crystal, symmetry, measured, method, length of lattice vector a [Å], c-axis lattice parameter [Å]
KHgAs, "P6_3/mmc, no. 194", "a = 4.506, c = 9.976 Å (diffraction)", r²SCAN, 4.566, 9.948